Zr$_{4}$Tc (No. 87) was studied in r²SCAN, where its atomic volume equals 21.1 A^3/atom.

scandium tungstate (Sc$_{2}$W$_{3}$O$_{12}$) (No. 198) was studied in r²SCAN, where its atomic volume equals 19.5 A^3/atom. Measurements on Sc2W3O12 (Pbcn) find a volume of 18.15 Å³/atom (350 K, diffraction).

CsMo$_{3}$S$_{3}$ (No. 176) was studied in r²SCAN, where its atomic volume equals 24.3 A^3/atom.

LuCu$_{2}$O$_{4}$ (No. 15) was studied in r²SCAN+U, where its atomic volume equals 10.5 A^3/atom.

Within r²SCAN, ScW2B4 (Immm) is found to have an atomic volume of 10.0 A^3/atom.

GeSeS (No. 164) was studied in r²SCAN, where its atomic volume equals 41.4 A^3/atom.

Within r²SCAN+rVV10, sodium trisulfide (Na$_{2}$S$_{3}$) (No. 63) is found to have an atomic volume of 22.0 A^3/atom.

PbHf$_{3}$O$_{8}$ (No. 71) was studied in HSE06, where its atomic volume equals 12.9 A^3/atom.

LiCaMg$_{4}$Pd (No. 63) was studied in PBEsol, where its atomic volume equals 22.0 A^3/atom.

Within PBEsol, La3Bi2Te3 (P4/nmm) is found to have an atomic volume of 32.0 A^3/atom.

Sr4Bi3SbO12 (P-1) was studied in r²SCAN, where its atomic volume equals 15.1 A^3/atom.

Within r²SCAN+rVV10, Tl$_{2}$In$_{10}$Sn$_{3}$Te$_{19}$ (No. 5) is found to have an atomic volume of 35.6 A^3/atom.

Sr$_{6}$HoSc(BO$_{3}$)$_{6}$ (No. 148) was studied in r²SCAN, where its atomic volume equals 12.5 A^3/atom.

Cu3GeS4 (I-42m) was studied in r²SCAN+rVV10, where its atomic volume equals 17.7 A^3/atom. Experimentally, Cu3GeS4 (C2/c) has a volume of 28.57 Å³/atom (296 K, diffraction).

MnScGaS$_{4}$ (No. 62) was studied in r²SCAN, where its atomic volume equals 20.6 A^3/atom.

Ir5Si3 (P4/nmm) was studied in r²SCAN, where its atomic volume equals 14.3 A^3/atom.

Within r²SCAN, Li3Cu2O4 (C2/m) is found to have an atomic volume of 9.7 A^3/atom. When Li3Cu2O4 (C2/m) is measured, the volume is 9.74 Å³/atom (diffraction).

Within r²SCAN+rVV10, Pb$_{7}$Bi$_{4}$Te$_{11}$Se$_{2}$ (No. 164) is found to have an atomic volume of 33.6 A^3/atom.

Within r²SCAN+rVV10, orthorhombic bismuth sulfide is found to have an atomic volume of 25.1 A^3/atom. As measured, it has a volume of 25.11 Å³/atom (diffraction).

C15 ZrV2 (Fd-3m) was studied in PBEsol, where its atomic volume equals 15.9 A^3/atom. In the lab, it shows a volume of 17.15 Å³/atom (diffraction).

Within r²SCAN, rocksalt protactinium monocarbide is found to have an atomic volume of 16.4 A^3/atom.

Within r²SCAN+rVV10, HgAsP (I212121) is found to have an atomic volume of 23.6 A^3/atom.

Within r²SCAN, Ca$_{3}$InN (No. 221) is found to have an atomic volume of 23.9 A^3/atom.

Zr$_{2}$TiS$_{3}$Cl$_{3}$ (No. 13) was studied in r²SCAN+rVV10, where its atomic volume equals 21.8 A^3/atom.

Within r²SCAN+rVV10, orthorhombic indium monosulfide is found to have an atomic volume of 23.8 A^3/atom. In experiments on it, the volume is 23.29 Å³/atom (diffraction).

Within r²SCAN+U, langbeinite-type Tl$_{2}$Ni$_{2}$(SO$_{4}$)$_{3}$ is found to have an atomic volume of 13.0 A^3/atom.

Within r²SCAN, ordered Ge$_{0.25}$Si$_{0.75}$ (No. 122) is found to have an atomic volume of 20.7 A^3/atom.

Within r²SCAN+rVV10, AgAl4Sb3Te2 (I-4m2) is found to have an atomic volume of 29.6 A^3/atom.

Within r²SCAN+rVV10, ZnBe$_{2}$Te$_{3}$ (No. 44) is found to have an atomic volume of 24.2 A^3/atom.

Cu3ZnMnS5 (R3m) was studied in r²SCAN, where its atomic volume equals 18.4 A^3/atom.

Mg$_{2}$W$_{3}$O$_{8}$ (No. 186) was studied in r²SCAN, where its atomic volume equals 11.0 A^3/atom.

Within r²SCAN+rVV10, CdSb$_{2}$ (No. 92) is found to have an atomic volume of 35.3 A^3/atom.